First-principles data

Al5GaSb6 [P31m] | PET-MAD-S 1.6 (machine-learned potential) | formation energy: -0.25 eV atom⁻¹
Al4NPSb2 [R3m], at 1 GPa | r²SCAN | V/N: 21.7 A^3/atom
Ga3AlAs4 [Pm] | DFT-LDA | electron effective mass: 0.06 m_0
SiC [P6_3mc], +0.8% biaxial strain in the (0001) plane | GFN1-xTB (tight binding) | V/N: 11.4 A^3/atom; vs experiment: unstrained SiC (R3m): volume 10.36 Å³/atom (diffraction)
Al2In4P3Sb3 [Cm], +3% biaxial strain in the (001) plane | PET-OMat-S (machine-learned potential) | V/N: 30.2 A^3/atom
TaSi3C2Ge2 [Pm] | r²SCAN | formation energy: 0.26 eV atom⁻¹
InAlSeTe2, free-standing 2D crystal | PW91 | D(E) averaged from about 0.2 eV below to about 0.2 eV above EF: 0.281 states/eV per atom
MoWO6 [Cmm2], -1.5% uniaxial strain along [001] | GGA-PBE | V/N: 14.4 A^3/atom
Ni3Ti4P8 [P-4m2] | PET-OMat-S (machine-learned potential) | minimum optical phonon frequency ω_min at the Γ point (imaginary modes negative): 71.34 1/cm
SnSiO4 [Pmn21], -0.5% biaxial strain in the (001) plane | PBE+D3 | directionally averaged hole effective mass (harmonic mean): 1.598 m_0
Sn2GeSiO8 [Pmmm] | rigid-ion Morse (force field) | bulk modulus: 251 GPa
CaCsBr3 [Pm-3m], on the lattice of CsPbBr3 | GGA-PBE | mean nearest-neighbour (NN) spacing: 3.254 Å | ⟨d⟩ from the Ca site to its 6 NNs: 3.005 Å
PbFI, sheet, +0.75% biaxial strain in its plane | GGA-PBE | electron affinity χ: 4.31 eV
matlockite (PbFCl) [P4/nmm], at 2 GPa | AM05 | electron effective mass: 0.41 m_0
GaAl2P3 [Imm2] | HSE | calculated band gap: 2.30 eV
ZnHgSSe [P3m1] | LAK | V/N: 25.4 A^3/atom